First-principles data

According to PBE+D3(BJ), HgSn₂ZnO₄ (mercury tin zinc oxide) (P4/nmm) has a V/N of 15.6 Å³ per atom.
According to DFT (PBE), LiInS2 (Pna21) (+0.75% shear strain between [100] and [010]) has an E(ε) − E(0) of 0.070 meV/atom and a τ_shear of 0.129 GPa.
At the DFT (PBE) level, InAlO₃ (indium aluminum oxide) (R3̄c) (same cell size and shape as YAlO₃) shows a calculated bandgap of 1.95 eV.
According to SevenNet-l3i5 (machine-learned potential), body-centered cubic Ir has a ΔE vs. FCC of 168.1 meV/atom.
According to DFT (PBEsol), β-Fe₂PO₅ (under 2.5 GPa pressure) has a magnetic moment of 0.00 μ_B/atom.
According to DFT (PBE), TiSiC₂ (P3m1) (+3.6% isotropic strain within the (0001) plane) has a static dielectric constant of 19.4.
According to DFT (PBE), HgCd₂Zn₂S₅ (mercury cadmium zinc sulfide) (R3m) (+2% isotropic strain within the (0001) plane) has a lattice parameter along the a axis of 4.134 angstrom, a c lattice constant of 49.48 angstrom, a density ρ of 4.872 g/cc, a mean nearest-neighbour distance of 2.459 angstrom, a smallest first-neighbour distance of cadmium of 2.551 angstrom and a maximum first-shell bond length around cadmium of 2.564 angstrom.
According to r2SCAN+D4, In₄Se₃S (P3m1) has a formation enthalpy of -0.68 eV per atom.
At the DFT (r2SCAN) level, CrAsO₄ (Cmcm) (remark: not the ground state) shows a hole effective mass mh* harmonically averaged over directions of 2.158 mₑ and a largest single-site spin moment (m_max) of 2.854 μB.
According to SevenNet-0 (machine-learned potential), HfTiO₄ (hafnium titanium oxide) (P4/nbm) has a V/N of 10.5 Å³ per atom.
According to DFT (PBEsol), TlI-type AgCl (remark: doubtful: it includes the strain energy of another functional's geometry) has an energy relative to the rock-salt phase of 17.73 meV/atom.
At the PET-MAD-S 1.6 (machine-learned potential) level, marcasite-type RuAs₂ shows a V/N of 16.9 Å³ per atom. Experimentally, it has a volume of 16.61 Å³/atom (diffraction).